- GaS in #186: LDA volume 20.8 A^3/atom [experiment: GaS (P63/mmc): volume = 21.57 Å³/atom (diffraction)]
- Hf2ZrSeS5, neutral Se-on-S antisite (site 2 of 3) in a sheet, 36-atom cell: PBEsol z_max − z_min of the atomic positions 3.078 angstrom, mean radial displacement of the defect's first coordination shell (positive outward) 0.014 angstrom, maximum change in position of a host atom 0.024 angstrom
- hexagonal WN in #187, Mo_{W} center, 1/18 substitution: PBEsol electronic DOS in a window of about ±0.4 eV centered on the Fermi energy 0.507 states/eV per atom
- NbWMo2 in Cmm2, (010) surface, 6.8 Å film: PET-MAD-S 1.6 (machine-learned potential) surface formation energy 2.92 J m-2
- 2H-MoTe2, ultrathin sheet, 1L: r2SCAN+rVV10 cleavage energy 0.36 J m-2
- cubic Na2S (111), film thickness 7.5 Å: PBE VBM depth below vacuum 4.00 eV
- ScAlP2 (11-20) in #156, film thickness 4.0 Å: PBEsol average nearest-neighbor distance 2.349 angstrom, slab thickness between the outermost nuclei 2.271 angstrom, minimum interatomic distance 2.301 angstrom
- MgSiO3 (001) in #12, film thickness 16.5 Å: revPBE VBM depth below vacuum 5.78 eV
- BiSbTe3 in #160, ultrathin sheet, 1L: LDA calculated bandgap energy 0.75 eV
- L12 Fe3Pt in Pm-3m, (111) surface, 8.5 Å film: PBEsol electronic DOS in a window of about ±0.2 eV centered on the Fermi energy 1.214 states/eV per atom, largest atomic spin magnetic moment 2.779 μB
- Sn2CSi5 in Cmm2, neutral Si vacancy (site 2 of 3), 32-atom cell, from the pure elements: PBE (remark: doubtful: it includes the strain energy of another functional's geometry) ΔEf 0.56 eV
- Sn3Ge4Si3 in #160, neutral V_{Ge} center (next to 3 Ge and 1 Sn), 30 atoms/cell: PBEsol mean radial displacement of the defect's first coordination shell (positive outward) -0.349 angstrom, maximum change in position of a host atom 0.770 angstrom
- Mg4ZnO5 in Immm: PBEsol unit-cell parameter a 2.989 angstrom, b-axis lattice constant 4.221 angstrom, lattice parameter c 14.93 angstrom, ρ_calc 4.278 g cm⁻³, average nearest-neighbor distance 2.103 angstrom, minimum interatomic distance 2.093 angstrom
- La3BiAl4O12 in #229: r2SCAN ΔEf -3.33 eV atom⁻¹
- Ga3AlN3As in #156, C_{N} center (site 3 of 3), 1/12 substitution: LDA (remark: doubtful) electronic DOS in a window of about ±0.4 eV centered on the Fermi energy 0.087 states/eV per atom
- La2TaSbO8 in #8: PBEsol (remark: doubtful: the cell and its end members may not have kept one structure) energy of mixing ΔE_mix (reference states: LaTaO4 and LaSbO4, both in space group Cmc21) -0.068 meV atom⁻¹